{"compound": "MoRu intermetallic", "space_group": "No. 187", "system": "neutral molybdenum-on-ruthenium antisite (Mo_{Ru}), 36-atom supercell", "method": "PBE", "mean outward shift of the defect site's first shell of neighbours [Å]": 0.021, "largest shift of a host atom [Å]": 0.030}
{"compound": "wurtzite InSb", "space_group": "P63mc", "method": "PET-OMAD-S (machine-learned potential)", "volume [Å³ per atom]": 34.6, "observed": "InSb (F-43m): volume = 33.98 Å³/atom (diffraction)"}
{"compound": "TaSb3O8F4", "space_group": "Fmmm", "method": "PBEsol", "density [g/cm³]": 5.259, "mean distance to the nearest neighbour [Å]": 1.935, "lattice constant a [Å]": 7.874, "lattice constant b [Å]": 7.894, "lattice constant c [Å]": 15.24, "mean distance from Ta to its 6 nearest neighbours [Å]": 1.947}
{"compound": "strontium copper phosphide Sr2Cu6P5", "space_group": "No. 139", "system": "(1 0 1)-oriented surface, film thickness 12.2 Å", "method": "PET-OMAD-S (machine-learned potential)", "surface energy [J/m²]": 0.90}
{"compound": "zinc-blende GaP", "space_group": "F-43m", "system": "(110) surface, 11.7 Å film", "method": "HSE06@PBE", "calculated band gap [eV]": 1.86, "observed": "GaP (F-43m): band gap = 2.25 eV (p-type)"}
{"compound": "MnCoFe5Ni intermetallic", "space_group": "No. 123", "method": "PBEsol", "energy of formation [eV per atom]": 0.07}
{"compound": "indium gallium oxide InGaO3", "space_group": "No. 8", "method": "LDA", "calculated widest gap near the Fermi level [eV]": 1.377, "calculated gap between filled and empty levels [eV]": 1.377, "observed": "InGaO3 (β-Ga2O3 type, C2/m): band gap = 3.3 eV (approximate)"}
{"compound": "Ba3P4", "space_group": "Fdd2", "system": "(010) surface, 13.8 Å film", "method": "HSE06@PBE", "electron affinity [eV]": 2.07}
{"compound": "barium strontium niobium oxide BaSrNb2O6", "space_group": "No. 123", "method": "PBEsol", "lattice constant a [Å]": 4.044, "lattice constant c [Å]": 8.085}
{"compound": "tin germanide SnGe", "space_group": "No. 166", "system": "(0001)-oriented surface, H-passivated thin film, t = 21.5 Å", "method": "LDA", "electron affinity [eV]": 4.19}
{"compound": "Cd3HgTe2S2", "space_group": "No. 8", "method": "PBEsol", "volume [Å³ per atom]": 29.4}
{"compound": "ThCoSn intermetallic", "space_group": "No. 189", "system": "gallium replacing tin (Ga_{Sn}), site fraction 1/9", "method": "r2SCAN", "density of states within about 0.4 eV of the Fermi level [states/eV per atom]": 0.450}
{"compound": "Al4AsP3O16", "space_group": "No. 82", "method": "PBEsol", "remark": "doubtful: it includes the strain energy of another functional's geometry", "energy of formation [eV per atom]": -2.55}
{"compound": "magnesium zinc oxide MgZnO2", "space_group": "No. 166", "system": "neutral zinc vacancy defect (Vac_{Zn}), +2.4% equibiaxial strain in (0001) ∥ cubic {111}, supercell size: 28 atoms, pure elemental reservoirs", "method": "SevenNet-l3i5 (machine-learned potential)", "defect formation energy [eV]": 4.23}
{"compound": "SnPtS2SeTe", "space_group": "No. 6", "system": "2D sheet, layer count 1", "method": "PBE+D3(BJ)", "remark": "doubtful: the gap is so narrow that the bands may be inverted", "mean electron mass [electron masses]": 0.44}
{"compound": "α-V2O5", "space_group": "No. 59", "system": "2D sheet, 2-layer-thick film", "method": "LDA", "ionization potential [eV]": 9.08}